Computed values

AlSiNTe2 (space group P3m1, No. 156) was studied in r²SCAN+rVV10, where its G equals 20 GPa and its modulus of elasticity equals 49 GPa. tungsten silicide (space group Cccm, No. 66) was studied in r2SCAN, where its volume per atom equals 13.4 A^3/atom. Measurements on WSi2 (I4/mmm) find a volume of 13.48 Å³/atom (diffraction). Within r2SCAN, ZnZr4N3 (space group P63/mmc) is found to have a density of 6.94 g/cm³, an energy relative to the most stable decomposition products of 62 meV atom⁻¹, a crystal binding energy relative to isolated atoms of 6.33 eV per atom and an electronic DOS g(EF) of 0.41 per eV per atom. Within r²SCAN+rVV10, against HSE06's band edges, a phosphorus-for-sulfur substitution (P_S) in LiCuGaAlS4 (space group I-4, No. 82) is found to have a depth of the donor charge transition level from the CBM of 3.46 eV, an energy of the defect's acceptor level (E_VBM = 0) of 1.35 eV and an ionisation energy of the defect's deepest level with respect to the closer band edge of 1.35 eV. BaCaSiO4 (space group P3, No. 143) was studied in r²SCAN+U ΔSCF, scaled to measurement (remark: in a strongly distorted host), where its estimated energy of the first Ce³⁺ 4f–5d absorption band equals 3.27 eV. Within r2SCAN, Rb2SnO2 (space group P212121, No. 19) is found to have a density of 4.37 g/cm³, an energy relative to the most stable decomposition products of -14 meV atom⁻¹ and a crystal binding energy relative to isolated atoms of 3.58 eV per atom. Within r²SCAN+rVV10, Rb2Mg17Te18 (space group P-4m2) is found to have a G of 13 GPa and a modulus of elasticity of 35 GPa. AlNbCl8 (space group Cmcm, No. 63) was studied in r²SCAN+rVV10, where its formation energy from the elements equals -1.67 eV per atom.